Within HSE06 hybrid DFT, Ru$_2$MoNiAl$_4$ [P4mm] is found to have a density of states within about 0.2 eV of the Fermi level of 0.370 states/eV per atom.

Within DFT (PBEsol), BaPdS$_2$ [Cmcm] (biaxial ε$_∥$ = -1%, (001) plane) (remark: doubtful: the gap is so narrow that the bands may be inverted) is found to have a mean electron mass of 0.52 electron masses.

Within r2SCAN meta-GGA, Tl$_2$ZnF$_4$ [I4/mmm] (biaxial ε$_∥$ = +2%, (001) plane) is found to have a volume of 17 Å³ per atom.

Cu$_5$SnSi [P4/mmm] (-3% axial strain along [110] at fixed cross-section) was studied in r2SCAN meta-GGA, where its mean distance to the nearest neighbour equals 2.431 Å, its shortest distance from Cu to its first shell of neighbours equals 2.341 Å and its longest distance from Cu to its first shell of neighbours equals 3.071 Å.

VFe$_8$ [I4/mmm] (biaxial ε$_∥$ = -1.5%, (001) plane) was studied in DFT (PBEsol) (remark: doubtful), where its net moment equals 1.7 μB per atom.

Within r2SCAN+rVV10, Ge3S5Se [R3] is found to have a mean electron mass of 0.35 electron masses.

3R-molybdenum(IV) selenide was studied in PBEsol+DMFT, where its largest lasting moment of a d shell in the paramagnet equals 0.000 μB and its largest instantaneous moment of a d shell equals 1.756 μB.

Fe$_5$PtPd$_3$Ni [P4mm] was studied in EAM (force field), where its lowest optical phonon at the zone centre (negative if imaginary) equals 49.32 cm⁻¹.

Ga$_5$Al$_3$Se$_5$S$_3$ [P3m1] (ε_[1$\bar{1}$00] = -0.75%, uniaxial) was studied in SevenNet-l3i5+D3(BJ) (machine-learned potential), where its energy relative to the unstrained cell equals 0.307 meV/atom and its uniaxial stress, positive in tension equals -0.564 GPa.

Within rev-vdW-DF2, TiMnTe$_4$ [P$\bar{3}$m1] (biaxial ε$_∥$ = +1.5%, (0001) plane) is found to have an energy relative to the unstrained cell of 1.950 meV/atom and a mean in-plane stress, positive in tension of 0.957 GPa.

Within PET-OMAD-S+D3(BJ) (machine-learned potential), C$_3$H$_9$IPb [P2$_1$/m] is found to have a volume of 12 Å³ per atom.

Within rMS-RPBEl, ZrNiGe$_4$ [P4/mmm] (+2% equibiaxial strain in (001), other strain components zero) is found to have a density of states within about 0.2 eV of the Fermi level of 0.451 states/eV per atom.

CaSnSb$_2$ [I$\bar{4}$2d] was studied in PET-OMAD-S (machine-learned potential) (remark: doubtful: the cell is unstable against strain in DFT), where its bulk modulus equals 35 GPa.

chalcopyrite CuInS2 [I-42d] (at 4.5 GPa) was studied in CHGNet 0.3.0+D3(BJ) (machine-learned potential), where its volume equals 20 Å³ per atom. In the lab, CuInS2 (I-42d) at ambient pressure shows a volume of 21.04 Å³/atom (diffraction).

Within DFT-LDA, VW$_3$S$_3$Se$_5$ [P3m1] is found to have a calculated band gap of 0.0 eV.

Within r2SCAN meta-GGA, ZrMoSn2S8 [C2/m] is found to have a volume of 23 Å³ per atom.